Calculated properties

- BI3 in P63/m, at 8 GPa: TM computed band gap 1.79 eV
- HfO2 in Pmn21, +3.38% shear strain between [100] and [010]: M06-2X computed band gap 8.52 eV; vs experiment: unstrained HfO2 (phase not stated): band gap = 5.8 eV (approximate)
- CsLuZnF6 in P312: HSE06 computed band gap 7.64 eV
- Ti3Rh6In2Sn in Immm: r2SCAN+SOC computed band gap 0.00 eV
- GeSn3S5Te3 in P3m1: LDA computed band gap 0.00 eV
- TiWNi2Si2 in P21/m: r2SCAN computed band gap 0.00 eV
- Y2Ni2Zn in Immm, +2.25% shear strain between [100] and [010]: PBEsol+DMFT computed band gap 0.00 eV
- Hg2STe in Pmc21, on the lattice of Cd2STe: vdW-DF3-opt2 computed band gap 0.00 eV
- SrZnO2 in Cmcm: LDA+U computed band gap 2.46 eV; vs experiment: SrZnO2 (Pnma): band gap = 3.95 eV (nanostructure, optical absorption edge)
- BSiPN4 in R3: HSE03 computed band gap 5.39 eV
- NaAc2FeSe6 in Fm-3m: BEEF-vdW computed band gap 0.00 eV
- InTe in Fm-3m, -2.4% uniaxial strain along [111]: HSE06 computed band gap 0.00 eV; vs experiment: unstrained InTe (I4/mcm): band gap = 0.22 eV (polycrystal, optical absorption)
- BaSrPt2Zn3 in Cm, on the lattice of BaSrPt2Al3: PBEsol computed band gap 0.00 eV
- LaPd2Ga in P63/mmc: PBEsol computed band gap 0.00 eV
- CsCl-type IrAl, +1.5% uniaxial strain along [001]: r2SCAN computed band gap 0.00 eV
- MgCd4SeTe4 in R3m: GW (G0W0 from r2SCAN) computed band gap 1.48 eV